Simulation summary

In the lab, KTaO3 (Pm-3m) shows a volume of 12.69 Å³/atom (298 K, diffraction). We ran vdW-DF2 on perovskite potassium tantalate and found that its mean atomic volume is 13.6 A^3/atom.
When rhombohedral ordered Hg₀.₄Mg₀.₆S₀.₂Se₀.₈ (R3m) is calculated with PET-MAD-S 1.6 (machine-learned potential) (remark: without LO-TO splitting), the highest Γ-point phonon frequency is 361 cm-1.
We ran SevenNet-l3i5 (machine-learned potential) on monoclinic TaVSi₃C₅ (Cm) and found that its enthalpy of formation is -0.03 eV/atom.
We ran r2SCAN+rVV10 on tetragonal ReNi₄ (I4/m) and found that its calculated E_gap is 0.00 eV.
We ran DFT-PBEsol on K2LaYO4 (P2/m) and found that its enthalpy of formation is -2.78 eV/atom.
When monoclinic HfSn₂S₄Se₂ (C2/m) is calculated with PET-MAD-S 1.6+D3(BJ) (machine-learned potential), the mean atomic volume is 23.9 A^3/atom.
We ran DFT-PBEsol on orthorhombic Sc₆Ru₃Pt₂ (Immm) and found that its mean atomic volume is 17.5 A^3/atom.
When cubic ZrCo₅ (F4̄3m) is calculated with DFT-PBEsol, the enthalpy of formation is -0.15 eV/atom.
We ran DFT (LDA) on InGa5P6 (Pmm2) (+2.25% shear strain between [100] and [010]) and found that its hole effective mass (harmonic mean over directions) is 0.211 m₀.
Measurements on PtTe2 (P-3m1) find a volume of 24.43 Å³/atom (diffraction). When monoclinic platinum ditelluride (P2₁/c) is calculated with vdW-DF3-opt2, the mean atomic volume is 25.3 A^3/atom.
When monoclinic CoNiGa₂ (Pm) is calculated with PET-OMat-S (machine-learned potential), the mean atomic volume is 12.7 A^3/atom.
We ran mBEEF on trigonal NiAg₄Al₅ (P3m1) and found that its density of states within about 0.2 eV of the Fermi energy is 0.360 states/eV per atom.
When Nb2Si3C5 (I-4m2) (-1.2% biaxial strain in the (001) plane) is calculated with SevenNet-l3i5 (machine-learned potential), the E(ε) − E(0) is 2.708 meV atom⁻¹ and the mean in-plane stress σ∥ (positive = tensile) is -2.983 GPa.
We ran rVV10 on NbW2S6 (Cm) and found that its mean atomic volume is 18.9 A^3/atom.
We ran DFT-r2SCAN on hexagonal Zr₃PdNiCuAl₃ (P6̄) (+1.5% biaxial strain in the (11-20) plane) and found that its density of states within about 0.2 eV of the Fermi energy is 0.552 states/eV per atom, its E(ε) − E(0) is 4.984 meV atom⁻¹ and its mean in-plane stress σ∥ (positive = tensile) is 3.042 GPa.
When carbon dioxide-III (at 4 GPa) is calculated with HSE06+D3, the maximum distance from C to its first-shell neighbors is 1.160 Å and the volumetric strain is -21.96 %.